DFT results

Crystal	Symmetry	Case	Functional	Volume [Å³ per atom]	observed
Hf3C2O	P-3m1	-	r2SCAN	12.4	-
V6W3Zn	P4/mmm	-	r2SCAN	14.2	-
wurtzite indium phosphide	P63mc	-	r²SCAN+rVV10	25.5	InP (F-43m): volume = 25.03 Å³/atom (diffraction)
LiLa3Al6Th4Si6O10	R3m	-	r2SCAN	17.8	-
ZrNbO3N	P-1	-	r2SCAN	11.3	-
altaite (lead telluride)	-	-	HSE06	34.7	volume = 33.36 Å³/atom (120 K, diffraction)
K2SeS4	P41212	-	r2SCAN	30.5	-
Ni8Pd	I4/mmm	-	r2SCAN	11.1	-
karrooite (magnesium dititanate)	Cmcm	no spin	r²SCAN+U	11.4	MgTi2O5 (Cmcm): volume = 11.37 Å³/atom (diffraction)
Ca2Lu3Zn2N5	I4/mmm	-	r2SCAN	14.2	-
MgZnGe	P4/nmm	-	r2SCAN	17.9	-
Li2SiS3	Imm2	-	HSE06	19.2	-
LiCuAsP3	Pc	-	r²SCAN+rVV10	17.4	-
Li4Ag2PoTe2	P-3m1	-	r²SCAN+D4	23.9	-
MgCoAlB6	Pmma	-	r2SCAN	8.4	-
TlAgO2	P63/mmc	-	r²SCAN+rVV10	16.0	-
Bi2CoMnO6	R3	-	r²SCAN+U	12.0	-
RbNb3O8	P21/m	-	HSE06	17.2	-
Cu3Cd6In3Sn2S14	P1	-	r²SCAN+rVV10	23.4	-
Cs2Rb3KTa2O8	R3	-	PBE0	24.2	-
zinc orthophosphate	R3	-	r2SCAN	12.9	Zn3(PO4)2 (C2/c): volume = 12.80 Å³/atom (diffraction)
Au2NbIrTe4	P2/m	no spin	r²SCAN+rVV10	27.7	-
Nd3Ni2TaO9	P21/c	-	r²SCAN+U	12.3	-
FeRhO2(OH)2	R3m	-	r²SCAN+rVV10	9.2	-